Simulation summary

SrRhSn (P4/nmm, #129), under uniaxial strain of +3% in the [110] direction
functional: DFT-LDA
remark: doubtful: the result may owe much to the strain of another method's geometry
density of states within about 0.2 eV of the Fermi energy: 0.894 states/eV per atom

MgHfBi (P4/nmm, #129)
functional: GGA-PBEsol
density of states within about 0.2 eV of the Fermi energy: 0.310 states/eV per atom
Voigt–Reuss–Hill shear modulus: 35.52 GPa
modulus of elasticity (Hill average): 91.04 GPa
single-crystal elastic constant C11: 113.3 GPa
single-crystal elastic constant C12: 57.48 GPa
single-crystal elastic constant C13: 36.84 GPa

Ca<sub>2</sub>CuAuN (P4/mmm, #123)
functional: GGA-PBEsol
density of states within about 0.2 eV of the Fermi energy: 0.432 states/eV per atom
Voigt–Reuss–Hill shear modulus: 41.30 GPa
modulus of elasticity (Hill average): 105.5 GPa
single-crystal elastic constant C11: 137.6 GPa
single-crystal elastic constant C12: 28.37 GPa
single-crystal elastic constant C13: 48.57 GPa

CdHgZn4S2Te4 (C222)
functional: vdW-DF3-opt2
electron effective mass: 0.05 m0

CsIBr2 (P63/mmc)
functional: rev-vdW-DF2
electron effective mass: 0.98 m0

LiBaAs (P6<sub>3</sub>/mmc, #194)
functional: QSGW
computed lowest direct band-gap energy E<sub>dir</sub>: 1.943 eV

InCu (P6<sub>3</sub>/mmc, #194)
functional: SOGGA
wavenumber of the lowest-lying optical phonon at the Brillouin zone centre (negative if imaginary): 107.7 1/cm

B2AsSb (R3m), +1.5% uniaxial strain along [1-100]
functional: SOGGA
mean atomic volume: 15.8 Å^3/atom

MgCd2HgS4 (P3m1)
functional: GGA-PBEsol
θ<sub>D</sub>^el: 214.4 K

In<sub>2</sub>ZrF<sub>6</sub> (C2/m, #12), under uniaxial strain of +2% in the [100] direction, other dimensions fixed
functional: GGA-PBEsol
computed bandgap: 2.73 eV

Mg<sub>2</sub>LaCu (F-43m, #216)
functional: rMGGAC
density of states within about 0.2 eV of the Fermi energy: 0.460 states/eV per atom
mean Fermi velocity ⟨v<sub>F</sub>⟩: 3.409 10⁵ m/s

TiTaMo<sub>6</sub> (Amm2, #38)
functional: SevenNet-0 (machine-learned potential)
ΔE<sub>f</sub>: -0.21 eV atom⁻¹

AgPtAs (F-43m, #216)
functional: HSE
computed bandgap: 0.00 eV

Ge<sub>11</sub>C<sub>5</sub> (P3m1, #156)
functional: GGA-PBEsol
mean atomic volume: 17.1 Å^3/atom

GaAs (P42/mnm)
functional: SCAN+rVV10
mean atomic volume: 23.8 Å^3/atom
lab value: GaAs (F-43m): volume = 22.59 Å³/atom (diffraction)

VFe<sub>4</sub>Pd (F-43m, #216), constrained to the NbFe<sub>4</sub>Pd lattice
functional: r²SCAN
remark: doubtful
density of states within about 0.2 eV of the Fermi energy: 0.601 states/eV per atom
degree of spin polarisation around E<sub>F</sub>: -56.81 %
maximum atom-resolved spin moment: 2.792 Bohr magnetons

Ba<sub>3</sub>Br<sub>5</sub>Cl (Amm2, #38)
functional: r²SCAN
remark: doubtful
harmonic mean of the directional hole effective masses: 1.349 m0

Sc<sub>2</sub>Nb<sub>2</sub>O<sub>7</sub> (C2/m, #12)
functional: HISS
mean atomic volume: 13.5 Å^3/atom

Ag<sub>5</sub>Sn (C2, #5)
functional: r²SCAN
mean atomic volume: 18.2 Å^3/atom

MoCu<sub>6</sub>Zn (P4/mmm, #123)
functional: HSE
single-crystal elastic constant C33: 156.9 GPa
single-crystal elastic constant C44: 86.94 GPa
ν<sub>H</sub>: 0.361
isotropic aggregate V<sub>P</sub>: 4.713 km/s
polycrystalline transverse sound velocity: 2.196 km/s
θ<sub>D</sub>^el: 315.2 K

SrAgO<sub>2</sub> (P4/mmm, #123)
functional: BEEF-vdW
mean atomic volume: 15.7 Å^3/atom

Ba<sub>2</sub>HfTiRh<sub>2</sub>P<sub>4</sub> (C222, #21)
functional: GGA-PBEsol
ΔE<sub>f</sub>: -1.11 eV atom⁻¹

ScPd<sub>2</sub>Ga<sub>2</sub> (P-3m1, #164)
functional: SCAN+rVV10
density of states within about 0.2 eV of the Fermi energy: 0.286 states/eV per atom

Zr<sub>6</sub>Ga<sub>2</sub>P (P-62m, #189)
functional: GGA-PBEsol
mean atomic volume: 19.4 Å^3/atom

cubic KTaO<sub>3</sub>, relaxed from P4mm
functional: GGA-PBEsol
remark: without LO-TO splitting
ω<sub>max</sub>(Γ): 528 1/cm
lab value: highest zone-centre phonon = 543 cm⁻¹ (powder, 300 K, infrared reflectivity)

Pd2NiGe4 (R-3m)
functional: r²SCAN
remark: without LO-TO splitting
ω<sub>max</sub>(Γ): 281 1/cm

Ba<sub>4</sub>N<sub>2</sub>BrI (R-3m, #166)
functional: DFT-LDA
electron effective mass: 0.52 m0

Sn<sub>5</sub>Si<sub>2</sub>C (P3m1, #156), at a pressure of 2 GPa
functional: GGA-PBEsol
mean atomic volume: 25.0 Å^3/atom

CdHfSb (P4/nmm, #129)
functional: GGA-PBEsol
K<sub>0</sub>: 84 GPa

BaPbTe<sub>2</sub> (R-3m, #166)
functional: HSE
computed bandgap: 2.23 eV

In<sub>2</sub>Al<sub>2</sub>N<sub>3</sub>As (Pm, #6), ε<sub>biax</sub> = -3% in the (001) plane
functional: r²SCAN
density of states within about 0.2 eV of the Fermi energy: 0.117 states/eV per atom
E<sub>strained</sub> − E<sub>unstrained</sub>: 20.71 meV/atom
⟨σ<sub>∥</sub>⟩ (tension positive): -7.351 GPa

TiMnRhSi (F-43m)
functional: MACE-MPA-0 (machine-learned potential)
isotropic aggregate V<sub>P</sub>: 6.995 km/s
polycrystalline transverse sound velocity: 3.951 km/s
θ<sub>D</sub>^el: 559.9 K